First-principles data

Formula  Symmetry  Case  experiment  Theory  Remark  Top optical phonon [cm⁻¹]
HfTe2  P63mc  at 6 GPa  -  rVV10  without LO-TO splitting  196
SrS2 (strontium disulfide)  I4/mcm  at p = 1.5 GPa  SrS2 (C2/c): highest zone-centre phonon = 474 cm⁻¹ (nanostructure, Raman)  DFT-PBEsol  without LO-TO splitting  484
Sr4S3Se  Pm-3m  -  -  DFT-PBEsol  without LO-TO splitting  200
Cd3ZnO4  P-43m  +1% (110) biaxial strain  -  DFT-r2SCAN  without LO-TO splitting  501
RbPN2  Fd-3m  -  -  PET-MAD-S 1.6 (machine-learned potential)  without LO-TO splitting  1275
Rb2ZnH4  I4/mmm  -  -  DFT (LDA)  without LO-TO splitting  1135
BPO4 (boron phosphate)  F-43m  -  -  DFT-PBEsol  without LO-TO splitting  1280
Y6Cd2AlIn3  I4mm  -  -  DFT-r2SCAN  without LO-TO splitting  225
2H delafossite AuAlO2  -  -  -  DFT-PBEsol  without LO-TO splitting  774
MoIr2Ga  P4/mmm  -  -  DFT-PBEsol  without LO-TO splitting  260
Mg2GeO4 (magnesium orthogermanate)  Imma  -  Mg2GeO4 (Fd-3m): highest zone-centre phonon = 777 cm⁻¹ (powder, Raman)  PET-OMat-S (machine-learned potential)  without LO-TO splitting  751
K4Na2PAs  P-6m2  at the lattice parameters of K4Na2PSb  -  HISS  without LO-TO splitting  165
EuMnCoP2  I-4m2  -  -  DFT-PBEsol  without LO-TO splitting  435
YSc2AlN4  R-3m  at p = 3 GPa  -  DFT-HSE06  without LO-TO splitting  714
cubic CaGeO3 perovskite  Pm-3m  -  -  DFT-HSE06  without LO-TO splitting  714
Al3B2As5  Imm2  (100) plane strained biaxially by +3%, remaining dimensions unchanged  -  DFT-r2SCAN  without LO-TO splitting  560
Ti2N2S  I4/mmm  -  -  DFT-PBEsol  without LO-TO splitting  652
CaPS2Br  C2/m  -  -  PET-MAD-S 1.6+D3(BJ) (machine-learned potential)  without LO-TO splitting  494
SnBi2Te4  R-3m  -  highest zone-centre phonon = 131 cm⁻¹ (single crystal, Raman at 514 nm)  DFT (LDA)  without LO-TO splitting  141
Y2C3N6  C2/m  -2.4% biaxial strain in the (001) plane  -  DFT-PBEsol  without LO-TO splitting  2098
trilayer nickelate La438  -  -  -  MACE-MPA-0 (machine-learned potential)  without LO-TO splitting  397
SrCu2O2  I41/amd  ε_[110] = +0.8%, uniaxial  -  r2SCAN+D4  without LO-TO splitting  614
AlNbO4  F-43m  -  -  SevenNet-0 (machine-learned potential)  without LO-TO splitting  1019
NbS  P-6m2  -1% biaxial strain in the (10-10) plane  -  rev-vdW-DF2  without LO-TO splitting  373